DFT results

Sn4P7N [R3]
functional: PET-OMAD-S (machine-learned potential)
maximum zone-centre vibrational frequency of the computational cell: 688.0 cm^-1
mixing enthalpy with respect to Pa$\bar{3}$ SnN$_{2}$ and Pa$\bar{3}$ SnP$_{2}$: 55.07 meV atom⁻¹

CsYSe$_{2}$ [R3m, No. 160]
functional: N12
volume per atom: 31.7 A^3/atom

MgLaSn [I4/mmm]
functional: DFT (r2SCAN)
density of states within about 0.2 eV of the Fermi energy: 0.476 states/eV per atom
polycrystalline shear modulus in the Voigt-Reuss-Hill approximation: 35.65 GPa
Young's modulus (Voigt–Reuss–Hill average): 87.49 GPa
C11: 99.13 GPa
C12: 46.68 GPa
C13: 20.25 GPa

BaMgPdCd [Cm]
functional: DFT-PBEsol
volume per atom: 27.3 A^3/atom

1T-CoTe$_{2}$
functional: rMS-RPBEl
density of states within about 0.2 eV of the Fermi energy: 0.428 states/eV per atom

Ca$_{2}$Zn$_{3}$O$_{5}$ [R3m, No. 160]
functional: DFT (r2SCAN)
effective mass of electrons: 0.28 m0

MgSnZn2Te4 [C2/m]
functional: DFT (r2SCAN)
formation energy per atom: -0.41 eV atom⁻¹

ordered Mg$_{0.8}$Cd$_{0.2}$S [I$\bar{4}$m2, No. 119]
functional: DFT-PBEsol
static dielectric constant: 7.2

TaWV$_{2}$C$_{4}$ [P2/m, No. 10]
functional: optB88-vdW
formation energy per atom: -0.39 eV atom⁻¹

Ta$_{2}$CuPdAl$_{2}$ [C2/m, No. 12]
functional: hybrid DFT (HSE06)
remark: without LO-TO splitting
top zone-centre optical mode: 485 cm^-1

hexagonal MoTe$_{2}$, +0.5% [11$\bar{2}$0] uniaxial strain
functional: r²SCAN+rVV10
volume per atom: 25.9 A^3/atom
lab value: unstrained MoTe2 (P63/mmc): volume 24.96 Å³/atom (diffraction)

Sr$_{2}$MgB$_{2}$S$_{6}$ [C2/m, No. 12]
functional: DFT (r2SCAN)
formation energy per atom: -1.43 eV atom⁻¹

Zr2MoWGe4Si4 [C222]
functional: vdW-DF3-opt2
density of states within about 0.4 eV of the Fermi energy: 0.316 states/eV per atom

LiAu [P4/nmm, No. 129], 2/2 SL
functional: PET-OMAD-S (machine-learned potential)
volume per atom: 15.5 A^3/atom

Ni$_{3}$InSnSe$_{2}$ [R$\bar{3}$m, No. 166]
functional: DFT (LDA)
calculated E$_{gap}$: 0.00 eV

Ga2AlNP2 [P3m1], +2% biaxial strain in the (0001) plane
functional: DFT-PBEsol
remark: without LO-TO splitting
top zone-centre optical mode: 673 cm^-1

Cu$_{2}$In [Cmcm, No. 63]
functional: DFT (r2SCAN)
volume per atom: 15.0 A^3/atom

TiAg$_{5}$ [P$\bar{6}$2m, No. 189]
functional: PET-OMAD-S (machine-learned potential)
volume per atom: 16.5 A^3/atom

Rb$_{3}$InP$_{2}$ [Ibam, No. 72]
functional: HLE17
effective mass of electrons: 0.25 m0

Rb$_{3}$CdH$_{5}$ [I4/mcm, No. 140], ε$_{biax}$ = +2.4% in the (001) plane
functional: r²SCAN+D4
relative permittivity ε$_{r}$ (electronic contribution, averaged over directions): 2.864
n$_{∞}$ (orientational average): 1.692
birefringence (n$_{e}$ − n$_{o}$): 0.020

chalcostibite CuSbS2 [Pnma]
functional: vdW-DF2
calculated E$_{gap}$: 0.83 eV
lab value: optical gap 1.4 eV (taken as an indirect edge, at an unstated temperature, by diffuse reflectance, on a powder)

PtIn$_{4}$ [Pm$\bar{3}$m, No. 221]
functional: DFT-PBEsol
density of states within about 0.2 eV of the Fermi energy: 0.537 states/eV per atom
free-carrier plasma energy averaged over all directions: 5.770 eV
mean ρ$_{0}$ × λ over crystal directions: 12.62 10⁻¹⁶ Ω m²

Sr2HfZrO6 [Cm]
functional: DFT-PBEsol
static dielectric constant: 13.2

ordered CaMgSi$_{0.5}$Ge$_{0.5}$ [Pmc2$_{1}$, No. 26]
functional: MACE-MPA-0 (machine-learned potential)
volume per atom: 23.1 A^3/atom